Hg$_{2}$ZnTe$_{3}$ in #9 was studied in r2SCAN+rVV10 shifted to the HSE06 gap, where its long-wavelength refractive index equals 3.26, its electronic contribution to the dielectric constant equals 10.6, its index of refraction n for 589 nm light equals 3.68, its birefringence Δn at long wavelengths equals 0.035, its birefringence at a wavelength of 589 nm equals 0.103 and its absorption threshold for vertical transitions at α = 1 μm⁻¹ equals 0.71 eV.
NaCl3 in Pnma was studied in r2SCAN shifted to the HSE06 gap, where its long-wavelength refractive index equals 1.98, its electronic contribution to the dielectric constant equals 3.93, its index of refraction n for 589 nm light equals 2.09, its birefringence Δn at long wavelengths equals 0.711, its birefringence at a wavelength of 589 nm equals 0.858 and its constringence equals 12.
PbTcF$_{6}$ in #12 was studied in r2SCAN shifted to the HSE06 gap, where its long-wavelength refractive index equals 1.60, its electronic contribution to the dielectric constant equals 2.56, its index of refraction n for 589 nm light equals 1.62, its birefringence Δn at long wavelengths equals 0.014, its birefringence at a wavelength of 589 nm equals 0.015 and its constringence equals 39.
BaLaBiCuO$_{5}$ in #99 was studied in r2SCAN shifted to the HSE06 gap, where its long-wavelength refractive index equals 2.46, its electronic contribution to the dielectric constant equals 6.03, its index of refraction n for 589 nm light equals 2.09, its birefringence Δn at long wavelengths equals 0.215, its birefringence at a wavelength of 589 nm equals 0.335 and its absorption threshold for vertical transitions at α = 1 μm⁻¹ equals 1.73 eV.
K$_{3}$Pm$_{3}$ThSe$_{8}$ in #166 was studied in r2SCAN+rVV10 shifted to the HSE06 gap, where its long-wavelength refractive index equals 2.29, its electronic contribution to the dielectric constant equals 5.24, its index of refraction n for 589 nm light equals 2.45, its birefringence Δn at long wavelengths equals 0.176, its birefringence at a wavelength of 589 nm equals 0.242 and its absorption threshold for vertical transitions at α = 1 μm⁻¹ equals 3.15 eV.
cupric tungstate (CuWO$_{4}$) in #14 was studied in r2SCAN shifted to the HSE06 gap, where its long-wavelength refractive index equals 2.61, its electronic contribution to the dielectric constant equals 6.80, its index of refraction n for 589 nm light equals 2.91, its birefringence Δn at long wavelengths equals 0.425, its birefringence at a wavelength of 589 nm equals 0.587 and its absorption threshold for vertical transitions at α = 1 μm⁻¹ equals 2.31 eV. In the lab, CuWO4 (P-1) shows an electronic permittivity of 4.5 (along c, fit to index dispersion from interference fringes).
CoMnCrO$_{4}$ in #91 was studied in r2SCAN+U shifted to the HSE06 gap, where its long-wavelength refractive index equals 2.21, its electronic contribution to the dielectric constant equals 4.90, its index of refraction n for 589 nm light equals 2.42, its birefringence Δn at long wavelengths equals 0.182, its birefringence at a wavelength of 589 nm equals 0.309 and its absorption threshold for vertical transitions at α = 1 μm⁻¹ equals 2.14 eV.
Within r2SCAN shifted to the HSE06 gap, RaZnH$_{4}$ in #62 is found to have a long-wavelength refractive index of 1.95, an electronic contribution to the dielectric constant of 3.80, an index of refraction n for 589 nm light of 2.01, a birefringence Δn at long wavelengths of 0.021, a birefringence at a wavelength of 589 nm of 0.024 and a constringence of 21.
Within r2SCAN+rVV10 shifted to the HSE06 gap, K$_{2}$ErSbTe$_{4}$ in #10 is found to have a long-wavelength refractive index of 3.01, an electronic contribution to the dielectric constant of 9.05, an index of refraction n for 589 nm light of 3.97, a birefringence Δn at long wavelengths of 0.407, a birefringence at a wavelength of 589 nm of 1.200 and an absorption threshold for vertical transitions at α = 1 μm⁻¹ of 1.92 eV.
Within r2SCAN+rVV10 shifted to the HSE06 gap, delafossite KCeS$_{2}$ is found to have a long-wavelength refractive index of 2.01, an electronic contribution to the dielectric constant of 4.05, an index of refraction n for 589 nm light of 2.08, a birefringence Δn at long wavelengths of 0.110, a birefringence at a wavelength of 589 nm of 0.133 and a constringence of 19.
Within r2SCAN shifted to the HSE06 gap, Na2ZnSiO4 in Pna21 is found to have a long-wavelength refractive index of 1.59, an electronic contribution to the dielectric constant of 2.52, an index of refraction n for 589 nm light of 1.60, a birefringence Δn at long wavelengths of 0.006, a birefringence at a wavelength of 589 nm of 0.006 and a constringence of 54.
Within r2SCAN shifted to the HSE06 gap, LaGeN$_{2}$ in #15 is found to have a long-wavelength refractive index of 2.63, an electronic contribution to the dielectric constant of 6.90, an index of refraction n for 589 nm light of 2.87, a birefringence Δn at long wavelengths of 0.149, a birefringence at a wavelength of 589 nm of 0.238 and an absorption threshold for vertical transitions at α = 1 μm⁻¹ of 2.27 eV.
C$_{2}$H$_{14}$Mn$_{2}$N$_{2}$O$_{10}$P$_{2}$ in #1 was studied in r2SCAN+U+rVV10 shifted to the HSE06 gap, where its long-wavelength refractive index equals 1.61, its electronic contribution to the dielectric constant equals 2.60, its index of refraction n for 589 nm light equals 1.63, its birefringence Δn at long wavelengths equals 0.024, its birefringence at a wavelength of 589 nm equals 0.025 and its constringence equals 70.
K$_{4}$Au$_{6}$S$_{5}$ in #190 was studied in r2SCAN+rVV10 shifted to the HSE06 gap, where its long-wavelength refractive index equals 2.34, its electronic contribution to the dielectric constant equals 5.49, its index of refraction n for 589 nm light equals 2.51, its birefringence Δn at long wavelengths equals 0.123, its birefringence at a wavelength of 589 nm equals 0.166 and its absorption threshold for vertical transitions at α = 1 μm⁻¹ equals 2.85 eV.
Within r2SCAN shifted to the HSE06 gap, KTl2PuF6 in C2/m is found to have a long-wavelength refractive index of 1.65, an electronic contribution to the dielectric constant of 2.72, an index of refraction n for 589 nm light of 1.69, a birefringence Δn at long wavelengths of 0.018, a birefringence at a wavelength of 589 nm of 0.036 and an absorption threshold for vertical transitions at α = 1 μm⁻¹ of 3.03 eV.
Within r2SCAN+rVV10 shifted to the HSE06 gap, Au$_{4}$AtCl$_{3}$ in #35 is found to have a long-wavelength refractive index of 2.45, an electronic contribution to the dielectric constant of 5.99, an index of refraction n for 589 nm light of 2.63, a birefringence Δn at long wavelengths of 0.098, a birefringence at a wavelength of 589 nm of 0.178 and an absorption threshold for vertical transitions at α = 1 μm⁻¹ of 2.76 eV.
TlCrGe$_{2}$Cl$_{8}$ in #147 was studied in r2SCAN+U+rVV10 shifted to the HSE06 gap, where its long-wavelength refractive index equals 2.07, its electronic contribution to the dielectric constant equals 4.28, its index of refraction n for 589 nm light equals 2.15, its birefringence Δn at long wavelengths equals 0.006, its birefringence at a wavelength of 589 nm equals 0.019 and its constringence equals 18.
AcMn$_{3}$Ga$_{4}$O$_{12}$ in #204 was studied in r2SCAN+U shifted to the HSE06 gap, where its long-wavelength refractive index equals 2.10, its electronic contribution to the dielectric constant equals 4.41, its index of refraction n for 589 nm light equals 2.15, its constringence equals 28, its absorption threshold for vertical transitions at α = 1 μm⁻¹ equals 4.37 eV and its calculated excess of the optical onset over the energy gap equals 0.05 eV.
Within r2SCAN shifted to the HSE06 gap, LiMg(SO4)F in P-1 is found to have a long-wavelength refractive index of 1.53, an electronic contribution to the dielectric constant of 2.35, an index of refraction n for 589 nm light of 1.54, a birefringence Δn at long wavelengths of 0.014, a birefringence at a wavelength of 589 nm of 0.015 and a constringence of 94.
Within r2SCAN shifted to the HSE06 gap, BaSrBiNbO$_{6}$ in #16 is found to have a long-wavelength refractive index of 2.22, an electronic contribution to the dielectric constant of 4.94, an index of refraction n for 589 nm light of 2.31, a birefringence Δn at long wavelengths of 0.029, a birefringence at a wavelength of 589 nm of 0.038 and a constringence of 17.
CsBiCdBr6 in P312 was studied in r2SCAN+rVV10 shifted to the HSE06 gap, where its long-wavelength refractive index equals 1.91, its electronic contribution to the dielectric constant equals 3.66, its index of refraction n for 589 nm light equals 1.99, its birefringence Δn at long wavelengths equals 0.023, its birefringence at a wavelength of 589 nm equals 0.031 and its constringence equals 17.
Within r2SCAN+rVV10 shifted to the HSE06 gap, KScSn$_{2}$Br$_{8}$ in #10 is found to have a long-wavelength refractive index of 2.10, an electronic contribution to the dielectric constant of 4.41, an index of refraction n for 589 nm light of 2.23, a birefringence Δn at long wavelengths of 0.052, a birefringence at a wavelength of 589 nm of 0.089 and a constringence of 11.
FeB$_{12}$H$_{12}$ in #2 was studied in r2SCAN+rVV10 shifted to the HSE06 gap, where its long-wavelength refractive index equals 1.80, its electronic contribution to the dielectric constant equals 3.25, its index of refraction n for 589 nm light equals 1.83, its birefringence Δn at long wavelengths equals 0.181, its birefringence at a wavelength of 589 nm equals 0.203 and its constringence equals 40.
Within r2SCAN shifted to the HSE06 gap, potassium tetrachromate (K$_{2}$Cr$_{4}$O$_{13}$) in #7 is found to have a long-wavelength refractive index of 1.98, an electronic contribution to the dielectric constant of 3.93, an index of refraction n for 589 nm light of 2.07, a birefringence Δn at long wavelengths of 0.064, a birefringence at a wavelength of 589 nm of 0.071 and a constringence of 15.